Calculated properties

the study of doping limits (r²SCAN+rVV10, against HSE06's band edges) gives K3SbSe3 (P213, #198) an E_CBM − E_pin for n-type doping of 0.48 eV.
r²SCAN+D4 gives bismuth cadmium bromide (BiCd2Br2) (P21/c, #14) a G of 8 GPa and a Young's modulus E of 23 GPa.
r²SCAN predicts that the Fe-Au-Al compound Fe8AuAl (R3m, #160) has a G of 56 GPa and a Young's modulus E of 151 GPa.
r²SCAN+U gives KNiO2 (I-42d) a highest magnetic moment on any atom of 1.81 μB, a saturation magnetization of 0.00 T and a magnetic energy difference ΔE = E_other − E_FM (lowest-energy other order) of -175 meV per magnetic atom.
r²SCAN predicts that the (102) face of magnesium iridium platinum germanide (MgIr2PtGe2) (Pnma, #62) has a γ_surf of 1.40 J/m^2.
r²SCAN+U gives Li2CaTiO4 (I-42m) a G of 36 GPa and a Young's modulus E of 95 GPa.
r²SCAN predicts that the (-211) face of In5Os(BO3)6 (P-1, #2) (on: cation) has a CO adsorption energy at a metal or metalloid cation site of -3.24 eV, a H2O adsorption energy at a metal or metalloid cation site of -1.54 eV and an adsorption energy difference (CO minus H2O) at a metal or metalloid cation site of -1.70 eV.
r²SCAN gives sodium calcium chromium oxide (Na4CaCr3O12) (Ia-3, #206) a V/N of 13.2 Å³/atom.
r²SCAN gives cesium manganese nitride (CsMnN2) (Fd-3m, #227) (remark: the magnetic order is undecided) a highest magnetic moment on any atom of 0.50 μB, a saturation magnetization of 0.00 T, an absolute value of the spin polarization at E_F of 0.00 % and a magnetic energy difference ΔE = E_other − E_FM (lowest-energy other order) of -2 meV per magnetic atom.
r²SCAN+rVV10 predicts that Sb4Te3 (R-3m, #166) has a computed bandgap of 0.00 eV.
r²SCAN predicts that Sc17RuTaMo2O36 (P1) (remark: the magnetic order is undecided) has a magnetic moment of 0.07 μB per atom.
r²SCAN gives Y4MgS7 (C2/m) a magnetic moment of 0.00 μB per atom.
r²SCAN gives the (116) face of Pt-Cu compound Pt5Cu (I4/mmm, #139) a γ_surf of 1.68 J/m^2.
r²SCAN+U gives magnesium vanadium oxide (MgVO2) (R-3m, #166) an enthalpy of formation of -2.59 eV per atom.
HSE06 gives gold titanium chloride (AuTi3Cl5) (Cm, #8) a computed bandgap of 1.05 eV.
r²SCANh predicts that W3PoTe12O48 (P-1, #2) has a computed bandgap of 2.70 eV.
r²SCAN predicts that the (100) face of iridium germanide (Ir2Ge5) (C2/c, #15) has a vacuum work function of 4.64 eV.
r²SCAN predicts that titanium tungsten carbide (Ti3WC4) (Cmmm, #65) has a G of 220 GPa and a Young's modulus E of 529 GPa.
r²SCAN gives RhV3S4 (C2/m) a V/N of 15.5 Å³/atom.
r²SCAN gives indium thorium nitride (In2ThN2) (P3m1, #156) a magnetic moment of 0.00 μB per atom.
r²SCAN predicts that the (10-17) face of strontium phosphide (Sr2P) (R-3m, #166) has a γ_surf of 0.35 J/m^2.
r²SCAN predicts that the (10-11) face of NaLaTi2O6 (sodium lanthanum titanate) (R3, #146) has a γ_surf of 1.33 J/m^2.
r²SCAN gives Ga2S3 (gallium(III) sulfide) (I-4, #82) a bulk elastic modulus of 41 GPa. As measured, Ga2S3 (Cc) has a bulk modulus of 49 GPa (powder, high-pressure X-ray diffraction data of Lai et al.).
HSEsol predicts that Ca2AcPI4 (P3m1, #156) has an enthalpy of formation of -1.74 eV per atom.
r²SCAN predicts that calcium aluminum hafnium oxide (Ca2Al2Hf2O9) (Pbcn, #60) has an enthalpy of formation of -3.55 eV per atom.
r²SCAN+rVV10 gives K16Sr2Mg9NF35 (Imm2, #44) a magnetic moment of 0.00 μB per atom.
r²SCAN predicts that titanium indium carbide (Ti4InC3) (P63/mmc, #194) has a magnetic moment of 0.00 μB per atom.
r²SCAN predicts that the (100) face of Zr19C16As4 (C2/m, #12) has a vacuum work function of 3.91 eV.
r²SCAN+rVV10 gives SbO(AsO4) (C2/c, #15) a bulk elastic modulus of 86 GPa.
r²SCANh predicts that Zn16SnSi15N32 (P1, #1) has a V/N of 10.4 Å³/atom.
r²SCAN gives Sc3PtCuAgSn2Sb (P3m1, #156) an enthalpy of formation of -0.79 eV per atom.
r²SCAN gives the (110) face of manganese cobalt boride (MnCoB2) (Amm2, #38) a vacuum work function of 5.06 eV.